Computed values

In experiments on unstrained LiNbO3 (R3c), the volume is 10.55 Å³/atom (diffraction). We ran DFT-PBEsol on ferroelectric LiNbO3 (R3c) (-0.5% biaxial strain in the (11-20) plane) and found that its average volume per atom is 10 Å3/atom.
We ran DFT-PBEsol on YPt₂B₂C (No. 139) and found that its ρ0λ within the basal plane is 12.03 10⁻¹⁶ Ω m², its ρ0λ along c is 10.58 10⁻¹⁶ Ω m², its Poisson's ratio (Voigt–Reuss–Hill average) is 0.323, its polycrystalline P-wave velocity is 5.509 km s⁻¹, its transverse wave speed cT in a polycrystalline solid is 2.816 km s⁻¹ and its θD from the mean sound velocity is 403.2 K.